HSE06 hybrid DFT predicts that ordered Sn$_{0.5}$Ge$_{2.5}$N$_4$ (space group No. 6) has a shear sound speed (polycrystalline) of 3.709 km/s and a Debye temperature from elastic wave velocities of 526.4 K. DFT (PBEsol) predicts that NaK$_3$H$_2$O$_2$Cl$_2$ (space group No. 6) has a V/N of 19.4 Å^3/atom. BEEF-vdW predicts that Al7P4As3 (space group R3) has a conduction-band effective mass of 0.34 mₑ. HSE06 hybrid DFT gives TaNbWRu (space group P4mm) a calculated band gap of 0.00 eV. r2SCAN meta-GGA predicts that Zn$_3$Co$_6$Si$_2$Ge (space group No. 65) (remark: without LO-TO splitting) has a highest phonon wavenumber at q = 0 (without LO–TO splitting) of 378 1/cm. TM predicts that half-Heusler IrNbGe (-3% strain applied along the [111] axis) (remark: doubtful: the cell isn't fully relaxed) has a strain energy E$_s$ of 9.340 meV/atom and a uniaxial tensile stress (negative in compression) of -7.901 GPa. r2SCAN meta-GGA predicts that BiZnSrNa (space group No. 216) (using the NaSrHgBi cell parameters) has a lowest optical phonon frequency at Γ (imaginary shown as negative) of 54.63 1/cm. r2SCAN meta-GGA predicts that Ag4Sc (space group I4/m) has a V/N of 17.7 Å^3/atom. Experiment gives it a volume of 17.58 Å³/atom (diffraction). PET-OMat-S (machine-learned potential) predicts that Mg4IrCu (space group I422) (remark: without LO-TO splitting) has a highest phonon wavenumber at q = 0 (without LO–TO splitting) of 290 1/cm. HSE06 hybrid DFT gives InCu$_2$Gd (space group No. 225) (remark: without LO-TO splitting) a highest phonon wavenumber at q = 0 (without LO–TO splitting) of 156 1/cm. PET-OMAD-S (machine-learned potential) predicts that Ni6In2N (space group Fm-3m) has an isotropic aggregate V$_P$ of 4.896 km/s, a shear sound speed (polycrystalline) of 2.229 km/s and a Debye temperature from elastic wave velocities of 329.1 K. LDA (VWN) gives Ni$_3$Ta (space group No. 69) a N(E) within ~0.4 eV of E$_F$ of 0.445 states/eV per atom. DFT (PBEsol) predicts that VW$_4$NbC$_6$ (space group No. 187) has a V/N of 10.3 Å^3/atom. r2SCAN meta-GGA predicts that cubic STO (space group No. 221) (under +1.12% shear between [110] and [001]) has a mean NN distance of 2.113 Å, a shortest bond length from Ti to its first coordination sphere of 1.954 Å and a longest Ti bond length in the first coordination shell of 1.954 Å. DFT (PBEsol) predicts that Al$_4$In$_2$N$_3$As$_3$ (space group No. 156) has a C33 of 187.4 GPa, a C44 of 26.74 GPa, a Poisson's ratio (Hill) of 0.340, an isotropic aggregate V$_P$ of 5.382 km/s, a shear sound speed (polycrystalline) of 2.650 km/s and a Debye temperature from elastic wave velocities of 340.2 K. r2SCAN meta-GGA gives Co$_3$Fe$_3$TiTa$_2$Si$_3$ (space group No. 44) a ΔE$_f$ of -0.43 eV atom⁻¹. DFT (PBEsol) gives Zn$_2$Au$_3$Sr (space group No. 191) a basal-plane ρλ of 14.28 10⁻¹⁶ Ω m², a c-axis resistivity scaling figure of merit (ρ$_{0λ}$) of 7.389 10⁻¹⁶ Ω m², a Poisson's ratio (Hill) of 0.364, an isotropic aggregate V$_P$ of 3.394 km/s, a shear sound speed (polycrystalline) of 1.570 km/s and a Debye temperature from elastic wave velocities of 195.6 K. mBEEF predicts that Cu$_3$AsS$_4$ (space group No. 215) has a calculated band gap of 0.00 eV. Experimentally, Cu3AsS4 (phase not stated) has a band gap of 1.24 eV (298 K). PET-MAD-S 1.6 (machine-learned potential) gives Cs3TaTe2Po2 (space group Fmm2) (remark: without LO-TO splitting) a highest phonon wavenumber at q = 0 (without LO–TO splitting) of 218 1/cm. RS-DDH predicts that TaRb$_2$SBr$_5$ (space group No. 107) has a calculated minimum direct band gap of 3.954 eV. DFT-LDA predicts that KTl2InF4 (space group Pm) has a ΔE$_f$ of -2.04 eV atom⁻¹. HSE06 hybrid DFT predicts that Nb$_2$TiC$_2$ (space group No. 71) (remark: without LO-TO splitting) has a highest phonon wavenumber at q = 0 (without LO–TO splitting) of 660 1/cm. r2SCAN meta-GGA gives dolomite-type MgSrC$_2$O$_6$ (ε$_{biax}$ = +2% in the (0001) plane) a lattice parameter along the a axis of 5.011 Å, a lattice constant c of 16.08 Å, a mass per unit volume of 3.305 g/cc, a mean NN distance of 1.498 Å, a shortest bond length from Sr to its first coordination sphere of 2.587 Å and a longest Sr bond length in the first coordination shell of 2.587 Å. r2SCAN meta-GGA predicts that Cd$_4$MgS$_2$Se$_3$ (space group No. 44) (ε$_{biax}$ = -3% in the (001) plane) (remark: without LO-TO splitting) has a highest phonon wavenumber at q = 0 (without LO–TO splitting) of 350 1/cm. r2SCAN meta-GGA predicts that Ag$_3$Hg$_2$ (space group No. 12) has a lowest optical phonon frequency at Γ (imaginary shown as negative) of 57.68 1/cm. HSE06+D3(BJ) predicts that vanadium disulfide (space group No. 166) (ε$_{biax}$ = +1.6% in the (0001) plane) (remark: without LO-TO splitting) has a highest phonon wavenumber at q = 0 (without LO–TO splitting) of 459 1/cm. As measured, unstrained VS2 (P-3m1) has a highest zone-centre phonon of 390 cm⁻¹ (powder, 5 K, far-infrared absorption in a CsI pellet). DFT (PBEsol) gives Ga$_6$InP$_5$As$_2$ (space group No. 160) a conduction-band effective mass of 0.08 mₑ. r2SCAN meta-GGA predicts that HgCdSn2Sb4 (space group I-4) has a ΔE$_f$ of -0.04 eV atom⁻¹. DFT (PBEsol) predicts that delta-SnAu (-0.5% strain applied along the [0001] axis) has a V/N of 22.5 Å^3/atom. In experiments on unstrained SnAu (P63/mmc), the volume is 22.35 Å³/atom (diffraction). HSE06 hybrid DFT gives ordered PbS$_{0.25}$Se$_{0.75}$ (space group No. 123) (remark: without LO-TO splitting) a highest phonon wavenumber at q = 0 (without LO–TO splitting) of 176 1/cm. r2SCAN meta-GGA predicts that B1 zinc(II) oxide (under +5.4% shear between [110] and [001]) has a calculated band gap of 1.45 eV. In the lab, unstrained ZnO (phase not stated) shows a band gap of 3.37 eV (direct, bulk, approximate). r2SCAN meta-GGA gives SrSb$_2$SnO$_6$ (space group No. 146) (+3% strain applied along the [0001] axis) (remark: doubtful) an ε$_s$ of 6.9.